K₂S (potassium sulfide) [Fm-3m]
functional: DFT (PBEsol)
volume: 32.6 Å³/atom
expt.: volume = 33.65 Å³/atom (diffraction)

body-centered cubic molybdenum, at 7.5 GPa
functional: DFT (PBEsol)
near-Fermi-level density of states (DOS, window half-width ≈ 0.2 eV): 0.613 states/eV per atom
⟨v_F⟩: 8.193 10⁵ m/s
G_Hill: 134.6 GPa
isotropic Young's modulus in the Voigt–Reuss–Hill (VRH) scheme: 353.0 GPa
elastic tensor component C11: 538.7 GPa
elastic tensor component C12: 199.1 GPa
expt.: Mo (Im-3m) at ambient pressure: C11 = 441 GPa (single crystal, 293 K), C12 = 179 GPa (single crystal); Mo (bcc, Im-3m) at ambient pressure: shear modulus = 116 GPa, Young's modulus = 324 GPa